{"formula": "orthorhombic PbCsBr3", "sg": "#62", "case": "+2% uniaxial deformation along [100], cell otherwise fixed", "xc": "r2SCAN", "harmonic average of the effective mass of holes over crystal directions [m₀]": 1.635, "E_strain [meV atom⁻¹]": 0.734, "uniaxial stress (+ tensile, − compressive) [GPa]": 0.352, "expt.": "unstrained PbCsBr3 (Pnma): hole mass = 0.24 m_e (single crystal, angle-resolved photoelectron spectroscopy)"}